Calculated properties

DFT-PBEsol run on Al3In2GaSe6, sheet (remark: doubtful) finished: VBM depth below vacuum = 5.81 eV
DFT-PBE run on (110)-oriented c-BN surface, film 7.7 angstroms in thickness finished: VBM depth below vacuum = 6.57 eV
DFT-PBEsol run on α-quartz GeO2 (P3221), (0001) surface, 11.4 Å film finished: VBM depth below vacuum = 8.32 eV
DFT (LDA) run on Cd3MgZn2O6 (P31m), (10-10) surface, 5.1 Å film finished: VBM depth below vacuum = 5.95 eV
DFT-PBE run on H4MgCdO4 (C2/m), sheet, 2 layers finished: VBM depth below vacuum = 4.03 eV
DFT-PBE run on (11-20)-oriented CdInAlO4 surface (R3m, rhombohedral), film 8.4 angstroms in thickness finished: VBM depth below vacuum = 5.84 eV
DFT-PBE run on (010)-oriented Hg2SSe surface (Cm, monoclinic), film 4.3 angstroms in thickness finished: VBM depth below vacuum = 5.42 eV
DFT (LDA) run on (11-20)-oriented Al3P2As surface (P3m1, trigonal), film 9.8 angstroms in thickness finished: VBM depth below vacuum = 5.72 eV
DFT-PBE run on HfSnO4 (Cmmm), (010) surface, 13.6 Å film finished: VBM depth below vacuum = 7.31 eV
DFT (LDA) run on WMoTe4 (Pmmn, orthorhombic), sheet, 1L finished: VBM depth below vacuum = 5.10 eV
DFT-PBEsol run on (11-20)-oriented B2NP surface (P3m1, trigonal), film 4.3 angstroms in thickness finished: VBM depth below vacuum = 5.39 eV
DFT-PBEsol run on Al2PSb (R3m), (11-20) surface, 10.3 Å film finished: VBM depth below vacuum = 4.99 eV
HSE06@PBE run on (10-10)-oriented CsTlI2 surface (P-3m1, trigonal), film 4.5 angstroms in thickness finished: VBM depth below vacuum = 5.93 eV
HSE06@PBE run on CdHgBr4, sheet finished: VBM depth below vacuum = 7.86 eV
DFT (LDA) run on GaS (R-3m, rhombohedral), sheet, 2-layer finished: VBM depth below vacuum = 6.11 eV [experiment: GaS (P63/mmc): ionisation energy = 6.5 eV (ultraviolet photoemission in ultrahigh vacuum)]
DFT-PBE run on (11-20)-oriented CdHgSe2 surface (P3m1, trigonal), film 6.6 angstroms in thickness finished: VBM depth below vacuum = 5.70 eV
DFT-PBE run on ZrO2 (Pca21), (100) surface, 10.4 Å film finished: VBM depth below vacuum = 7.29 eV
DFT-PBEsol run on ScTaO4 (Cmmm), (100) surface, 13.3 Å film finished: VBM depth below vacuum = 6.76 eV
PBE+D3 run on (100)-oriented Mg5Zn2O7 surface (C2/m, monoclinic), film 9.4 angstroms in thickness finished: VBM depth below vacuum = 4.57 eV
HSE06@PBE run on SnPt2S6 (C2/m), sheet, 1 layer finished: VBM depth below vacuum = 6.71 eV
DFT (LDA) run on (010)-oriented PbZnS2 surface (Cm, monoclinic), film 7.5 angstroms in thickness (remark: doubtful: the cells may differ in a second way, such as a distortion that only some of them made, so their differences needn't come from the stated change) finished: VBM depth below vacuum = 5.53 eV
DFT-r2SCAN run on InAl2BP4 (P3m1), (11-20) surface, 7.5 Å film finished: VBM depth below vacuum = 5.45 eV
PBE0@PBE run on (001)-oriented TlCl surface (Fm-3m, cubic), film 16.3 angstroms in thickness finished: VBM depth below vacuum = 6.52 eV
HSE06@PBE run on WS2, neutral W-on-S antisite in a sheet, 36-atom cell (remark: doubtful) finished: VBM depth below vacuum = 5.27 eV
DFT-HSE06 run on (11-20)-oriented CdHgZn3S5 surface (R3m, rhombohedral), film 3.9 angstroms in thickness finished: VBM depth below vacuum = 6.61 eV
DFT-PBE run on (11-20)-oriented Cd2SeTe surface (P3m1, trigonal), film 9.1 angstroms in thickness finished: VBM depth below vacuum = 5.58 eV
DFT-PBEsol run on (10-10)-oriented wurtzite MgS surface, film 3.5 angstroms in thickness finished: VBM depth below vacuum = 6.40 eV
DFT-PBE run on (11-20)-oriented In2AlAs2Sb surface (P3m1, trigonal), film 6.5 angstroms in thickness finished: VBM depth below vacuum = 4.98 eV
DFT-PBE run on (010)-oriented YSc3InN5 surface (Imm2, orthorhombic), film 6.9 angstroms in thickness finished: VBM depth below vacuum = 3.72 eV
WC run on (11-20)-oriented Ga3Al2P5 surface (R3m, rhombohedral), film 7.8 angstroms in thickness finished: VBM depth below vacuum = 5.38 eV
DFT-r2SCAN run on (11-20)-oriented InAlN2 surface (P3m1, trigonal), film 6.7 angstroms in thickness finished: VBM depth below vacuum = 5.57 eV
PBE0@PBE run on (010)-oriented YF3 surface (Pnma, orthorhombic), film 10.4 angstroms in thickness finished: VBM depth below vacuum = 11.37 eV